Computed values

CuGeP2 (I-42d, no. 122) by vdW-DF3-opt2 => average volume per atom 18.7 A^3/atom
anticotunnite Li2O, (001) biaxial strain, ε = +2.4% by r²SCAN+D3(BJ)-ATM => average volume per atom 7.7 A^3/atom; vs observed: unstrained Li2O (Fm-3m): volume = 8.19 Å³/atom (diffraction)
TlNaTeBr4Cl2 (C2, no. 5) by HSE12 => average volume per atom 36.2 A^3/atom
TlF (P4/nmm, no. 129), at a pressure of 2 GPa by r²SCAN+rVV10+SOC => average volume per atom 18.9 A^3/atom; vs observed: TlF (P4/nmm) at ambient pressure: volume = 21.91 Å³/atom (diffraction)
NaRhS2 (R-3m, no. 166) by GGA-PBEsol => average volume per atom 20.9 A^3/atom
PbHg2MgTeS3 (P1) by PET-MAD-S 1.6 (machine-learned potential) => average volume per atom 28.3 A^3/atom
BaAu2Sb2 (P21/m) by TM => average volume per atom 25.8 A^3/atom
As2Se3 (P-3m1) by r²SCAN+D3(BJ) => average volume per atom 23.3 A^3/atom; vs observed: As2Se3 (P21/c): volume = 25.62 Å³/atom (diffraction)